DFT results

Calculations on B3CN2Rb2Sr [C2] with r2SCAN+rVV10 yield a V/N of 26.2 A^3/atom.
With r2SCAN, we obtain for Ba3IrO6 [R-3c] a V/N of 17.8 A^3/atom.
Calculations on I3OPa [Cmcm] with r2SCAN+rVV10 yield a V/N of 35.0 A^3/atom.
Calculations on BCN [Cc] with r2SCAN yield a V/N of 9.3 A^3/atom.
With r2SCAN+rVV10, we obtain for BeCu2SiTe4 [I-4] a V/N of 24.8 A^3/atom.
Calculations on K2Mo3S13 [P31m] with vdW-DF3-opt2 yield a V/N of 26.8 A^3/atom.
With r2SCAN, we obtain for MgMnN2 [Pnma] a V/N of 10.7 A^3/atom.
With r2SCAN, we obtain for Gd16VSi7O40 [P1] a V/N of 13.1 A^3/atom.
With r2SCAN, we obtain for O21Pb6Rb6Si2Ti4 [P-31m] a V/N of 19.0 A^3/atom.
With r2SCAN+rVV10, we obtain for In2Mg2S4Se [P-3m1] a V/N of 22.9 A^3/atom.
With r2SCAN, we obtain for RbF·H2O [C2/m] a V/N of 14.5 A^3/atom.
Calculations on Mo6N7 [P63mc] with r2SCAN yield a V/N of 9.9 A^3/atom.
With r2SCAN+rVV10, we obtain for Cs20Na2Cu8TiNb8MoTe40 [C2] a V/N of 39.1 A^3/atom.
Calculations on Al6BC6Sc [R-3m] with r2SCAN yield a V/N of 11.5 A^3/atom.
With r2SCAN+D4, we obtain for Sc6AsTe7I7 [R32] a V/N of 35.3 A^3/atom.
With r2SCAN, we obtain for S3ScY [Fddd] a V/N of 23.4 A^3/atom.
Calculations on In23MgS48Sc7Tc [R3] with r2SCANh yield a V/N of 21.7 A^3/atom.
With r2SCAN, we obtain for NiZn2 [C2/m] a V/N of 12.3 A^3/atom.
Calculations on FO2V [P3121] with r2SCAN+U yield a V/N of 11.6 A^3/atom.
Calculations on Hg2Pd5Sb [P4/mmm] with r2SCAN yield a V/N of 16.9 A^3/atom.
Calculations on In2S6Ta3 [R32] with r2SCAN+rVV10 yield a V/N of 21.5 A^3/atom.
With r2SCAN+rVV10, we obtain for Ba2Cu2Mn [P3m1] a V/N of 30.4 A^3/atom.
With r2SCAN, we obtain for BCsNa2O3 [Pmmn] a V/N of 14.4 A^3/atom. Experimentally, it has a volume of 14.52 Å³/atom (diffraction).
Calculations on BaLaNO3Si [Pnma] with r2SCAN yield a V/N of 14.5 A^3/atom.
With r2SCANh, we obtain for CdTe2 [Pa-3] a V/N of 31.3 A^3/atom.
With r2SCAN, we obtain for Hf4OV2 [Fd-3m] a V/N of 16.9 A^3/atom.
With r2SCAN, we obtain for Al6Be2O18RbScV2 [R-3m] a V/N of 11.1 A^3/atom.
With r2SCAN, we obtain for Al24Ge4O48TcZr [P2] a V/N of 10.1 A^3/atom.
Calculations on Er2IrK3S6 [C2/m] with r2SCAN yield a V/N of 23.4 A^3/atom.
Calculations on LaTa2VO9 [P21] with r2SCAN yield a V/N of 12.7 A^3/atom.
Calculations on Cs8GeHf2O35TeTi11Zr2 [P1] with r2SCAN yield a V/N of 18.1 A^3/atom.
With r2SCAN, we obtain for As2CaO6 [P-31m] a V/N of 11.5 A^3/atom.